Calculated properties

At the PET-MAD-S 1.6 (machine-learned potential) level, a neutral Ti-on-Cu antisite in TiRhPdCu (Pmmm) (32-atom cell, from the pure elements) shows a defect formation energy of -0.42 eV. At the r²SCAN+rVV10 level, a chlorine-on-oxygen substitution (Cl_O) in NiC4N2H8O4 (C2/m, No. 12) (1 of 8 replaced) shows an a-axis lattice constant of 7.491 Å, a b of 8.530 Å, a length of lattice vector c of 5.476 Å, an average distance from the dopant atom to the nearest neighboring atom of 1.792 Å and a change in cell volume per atom of 6.096 %. According to r²SCAN, a cadmium-on-aluminum substitution (Cd_Al) in RuCu3Al8 (Pm-3m, No. 221) (1 of 32 replaced) has an energy of substitution of 1.07 eV. At the GW (G₀W₀@PBE) level, Ca3PClIBr (Pmmm) shows a calculated bandgap energy of 3.09 eV. According to r²SCAN, Sr2Pd3AlSi4 (P-4m2, No. 115) has an a-axis lattice constant of 4.224 Å and a length of lattice vector c of 10.45 Å. According to r²SCAN+rVV10, a neutral missing silicon atom (v_Si) (next to 2 Ge and 2 Si) in ordered Ge0.25Si0.75 (Pmmn, No. 59) (32-site supercell, μ_Si at the Si-rich limit) has a defect formation energy of 3.58 eV. According to optPBE-vdW, a (0001)-oriented MnAu3 surface (P63/mmc, No. 194) (7.0 Å thick layer) (remark: not the ground state) has a calculated bandgap energy of 0.00 eV. According to SevenNet-0 (machine-learned potential), a cadmium-on-copper substitution (Cd_Cu) (site 1 of 2) in Ti8MnCu3 (P4/mmm, No. 123) (1 of 12 replaced) has an energy of substitution of 0.72 eV. At the PBEsol level, MnFe3Co (Cm) shows an electronic DOS in a window of about ±0.2 eV centered on the Fermi energy of 1.238 states/eV per atom, a near-EF spin polarization of 19.12 %, a shear modulus (VRH average) of 101.8 GPa, a Young's modulus (Voigt–Reuss–Hill average) of 263.5 GPa, a maximum local spin moment of 2.305 Bohr magnetons and a polycrystalline Poisson's ratio ν (Hill average) of 0.294. At the OFR2 level, the (001) surface of Ba2MoO4 (I4/mmm) (20.2 Å film) (remark: doubtful: it includes the strain energy of another functional's geometry) shows a surface energy per unit area of 0.54 J m-2. At the r²SCAN level, a neutral zinc antisite on the magnesium site (Zn_Mg) in ordered Mg0.5Zn0.5RhGa (P-3m1, No. 164) (periodic cell with 36 atoms) shows an electronic DOS in a window of about ±0.4 eV centered on the Fermi energy of 0.390 states/eV per atom. According to HSEsol, ZrAuCu4 (F-43m) has an electronic DOS in a window of about ±0.4 eV centered on the Fermi energy of 0.348 states/eV per atom. According to r²SCAN, a neutral missing copper atom (v_Cu) in Ca3Cu2Mn2As4 (P-3m1, No. 164) (supercell size: 33 atoms, reference: pure elements) has a defect formation energy of 0.26 eV. At the r²SCAN level, Ni5Al3 (Cmmm, No. 65) shows a V/N of 11.3 Å3/atom. According to TPSSh, a neutral Hf-on-Pt antisite in MgHfPt2Sb2 (Fdd2) (24-atom cell) has a calculated electronic gap between occupied and empty levels of 0.000 eV. According to r²SCAN, YAgSSe (R-3m) has a calculated bandgap energy of 1.95 eV. At the r²SCAN level, the (110) surface of CaTi2Ir3 (P4/mmm) (8.6 Å film) shows a surface energy per unit area of 1.85 J m-2. At the PBEsol level, a (11-20)-cut slab of Ru2Co2NiAl5 (~8 Å thick, indexed on the ordered crystal's axes) shows an electronic DOS in a window of about ±0.2 eV centered on the Fermi energy of 0.720 states/eV per atom. At the MS1 level, a scandium-on-gallium substitution (Sc_Ga) (site 2 of 2) in SrGa4O7 (C2/c, No. 15) (1 of 8 replaced) (remark: doubtful: it includes the strain energy of another functional's geometry) shows an energy of substitution of -3.45 eV. According to HSE06, a (001)-oriented CsAuTeSe2 surface (C2/c, No. 15) (10.9 Å thick layer) has a calculated minimum vertical band gap of 2.326 eV. According to TASK, a neutral missing selenium atom (v_Se) (site 2 of 4) in ordered Hg0.25Zn0.75Se (P3m1, No. 156) (periodic cell with 32 atoms) has a calculated largest spacing between adjacent energy levels near the Fermi level of 1.654 eV and a calculated electronic gap between occupied and empty levels of 1.654 eV. At the r²SCAN level, ScNi2Ga (Fm-3m) shows an a-axis lattice constant of 5.987 Å, a density ρ of 7.181 g/cm^3, a mean distance to the closest neighbouring atom of 2.593 Å and a minimum distance between any two atoms of 2.593 Å. Measurements on ScNi2Ga (Fm-3m) find a = 6.025 Å. At the PET-MAD-S 1.6 (machine-learned potential) level, a chlorine-on-sulfur substitution (Cl_S) in ordered Hg0.5Zn0.5S (P-4m2, No. 115) (1 of 16 replaced) shows an energy of substitution of -0.27 eV. According to MACE-MPA-0 (machine-learned potential), the (010) surface of MgNiSi (Pnma) (7.9 Å film) has a surface energy per unit area of 1.28 J m-2.